Computed values

Within LDA, xenotime ytterbium phosphate (remark: without LO-TO splitting) is found to have a highest zone-center phonon of 1059 cm⁻¹. Experiment gives it a highest zone-centre phonon of 1065 cm⁻¹ (295 K, micro-Raman).
Within RPBE, monoclinic ZnB12O14(OH)10 (P2_1/c) is found to have a formation energy of -1.81 eV per atom.